PBEsol predicts that Ga4PAs3 (P-4m2) has a stiffness matrix element C33 of 115.2 GPa, a stiffness matrix element C44 of 57.58 GPa, a Poisson's ratio (Hill) of 0.243, an empirically estimated Vickers hardness of 6.877 GPa, a speed of sound (longitudinal, polycrystalline) of 5.154 km s⁻¹ and a transverse acoustic velocity v_T in polycrystalline form of 3.005 km s⁻¹. HISS gives W2VTa3C3 (P3m1, #156) a V/N of 12.6 Å³ per atom. PET-OMAD-S (machine-learned potential) gives HgMg3S4 (P-43m, #215) (-0.75% uniaxial strain along [001]) a V/N of 23.1 Å³ per atom. PET-OMat-S (machine-learned potential) gives BaHfBi2 (R-3m) (+1% biaxial strain in the (0001) plane) a V/N of 34.9 Å³ per atom. HSEsol gives cubic perovskite MoBaO3 a DOS near E_F (about ±0.2 eV) of 0.304 states/eV per atom. PET-OMAD-S (machine-learned potential) predicts that Sn6Si3Ge (R3m, #160) (at 3 GPa) has a V/N of 27.2 Å³ per atom. vdW-DF-cx gives ZnAuLaCa (F-43m, #216) a DOS near E_F (about ±0.2 eV) of 0.692 states/eV per atom, a Fermi velocity averaged over the Fermi surface of 4.211 10⁵ m/s, a Hill shear modulus of 25.26 GPa, an E_VRH of 66.25 GPa, a stiffness matrix element C11 of 86.04 GPa and a stiffness matrix element C12 of 44.84 GPa. HSE06 gives MgCaBa (I4mm, #107) (+1% biaxial strain in the (110) plane) (remark: without LO-TO splitting) a highest phonon wavenumber at q = 0 (without LO–TO splitting) of 176 cm^-1. PET-OMAD-S (machine-learned potential) predicts that ZnHg2BeS4 (P3m1, #156) has a compression modulus of 66 GPa. r²SCAN gives K2NiF4-type barium orthostannate (+3% uniaxial strain along [100]) a V/N of 16.7 Å³ per atom. Experimentally, unstrained Ba2SnO4 (I4/mmm) has a volume of 16.17 Å³/atom (diffraction). r²SCAN gives Bi2Te2O7 (C2/m, #12) (+2% uniaxial strain along [100]) a lowest ω_opt(Γ) (< 0 if imaginary) of -60.67 cm^-1, an average high-frequency dielectric constant of 4.739 and an orientationally averaged refractive index in the long-wavelength limit of 2.177. r²SCAN predicts that HfSi2GeO8 (Cmm2, #35) has a heat of formation of -2.70 eV/atom. PET-OMAD-S (machine-learned potential) predicts that CdTlNaS2 (C2/m, #12) has a V/N of 25.0 Å³ per atom. PBEsol gives Cu2NiLa (R3m, #160) a compression modulus of 91 GPa. rVV10 predicts that TlAuBr4 (C2/m, #12) (remark: without LO-TO splitting) has a highest phonon wavenumber at q = 0 (without LO–TO splitting) of 222 cm^-1. optB88-vdW gives wurtzite zinc(II) oxide (P63mc, #186) (-1% uniaxial strain along [1-100]) a calculated minimum direct band gap of 0.941 eV. Measurements on unstrained ZnO (P63mc) find a band gap of 3.2 eV (bulk). evGW0@PBEsol predicts that VTaCaO6 (Cm, #8) has a calculated band-gap energy of 5.18 eV. r²SCAN gives L12 Mn3Ge a maximum site-projected spin moment of 3.244 Bohr magnetons. Experimentally, it has an ordered moment of 0.87 μB (powder, for Mn, saturation magnetisation per Mn). r²SCAN predicts that ZrHf2Se2Te4 (P3m1, #156) (-1.6% uniaxial strain along [11-20]) has a calculated band-gap energy of 0.00 eV. PBEsol gives CoRhFeSi (F-43m, #216) a net spin moment of 1.19 μ_B/atom. r²SCAN predicts that CdMn2SnO6 (R3) has a V/N of 11.4 Å³ per atom. PET-OMAD-S (machine-learned potential) gives Ga6Sb5N (P31m, #157) a V/N of 24.6 Å³ per atom. HSE06 predicts that Pd9V2Ta (P-3m1, #164) (remark: doubtful) has a ΔE_mix vs. Pm-3m VPd3 and Pm-3m TaPd3 of -132.4 meV/atom. PBEsol predicts that SnGe3 (R-3m) (+3% uniaxial strain along [11-20], other dimensions held) has a lowest ω_opt(Γ) (< 0 if imaginary) of 36.93 cm^-1. LDA predicts that ZnTlF3 (Pm-3m, #221) has a compression modulus of 99 GPa. LDA (VWN) predicts that CuIr4 (I4/m, #87) has a DOS near E_F (about ±0.4 eV) of 0.940 states/eV per atom. PET-OMAD-S (machine-learned potential) predicts that AuVO3 (Cm) has a lowest ω_opt(Γ) (< 0 if imaginary) of 110.0 cm^-1. LDA (VWN) predicts that Cu3Au-type Ir3Nb (+2.25% biaxial strain in the (001) plane) has a DOS near E_F (about ±0.2 eV) of 0.445 states/eV per atom and a Fermi velocity averaged over the Fermi surface of 5.727 10⁵ m/s. r²SCAN predicts that WZrN (P31m, #157) has a V/N of 13.7 Å³ per atom. r²SCAN+SOC gives Au4MnHf (P4/mmm, #123) (at 16 GPa) a calculated band-gap energy of 0.00 eV. PET-OMat-S (machine-learned potential) gives K2AcSbS4 (P2/m) (remark: without LO-TO splitting) a highest phonon wavenumber at q = 0 (without LO–TO splitting) of 253 cm^-1. GLLB-SC gives Zn4As2IBr (I-4, #82) (-1.6% biaxial strain in the (100) plane) a calculated minimum direct band gap of 2.223 eV.